Task: estimate the DFT (PBEsol) result for Hf5Pd3 (P4/mmm).
Answer: average volume per atom 18.5 A^3/atom

Task: estimate the r2SCAN meta-GGA result for CaPt3CuB (P6/mmm).
Answer: average volume per atom 15.6 A^3/atom

Q: What does r2SCAN meta-GGA give for cubic Sc2GeO4 (Fd-3m) (pressure: 16 GPa)?
A: The average volume per atom is 12.0 A^3/atom.

Task: estimate the DFT-LDA result for tetragonal UFe2Si2 (I4/mmm) (ε_biax = +2.25% in the (001) plane) (remark: doubtful).
Answer: average volume per atom 14.1 A^3/atom

Q: What does rev-vdW-DF2 give for alpha-CF4 (remark: doubtful: two programs disagree under rev-vdW-DF2)?
A: The average volume per atom is 13.3 A^3/atom.
Measurements on it find a volume of 13.32 Å³/atom (diffraction).

Task: estimate the DFT (PBEsol) result for hexagonal ordered Nb3Ga0.5Al0.5 (P-6m2).
Answer: average volume per atom 17.0 A^3/atom

Task: estimate the DFT (PBEsol) result for MnFeCo3PtNi2 (P2/m).
Answer: average volume per atom 11.4 A^3/atom

Q: What does rev-vdW-DF2 give for hexagonal WSe2 (P-6m2) (pressure: 4 GPa)?
A: The average volume per atom is 20.8 A^3/atom.
Experimentally, WSe2 (P63/mmc) at ambient pressure has a volume of 20.26 Å³/atom (diffraction).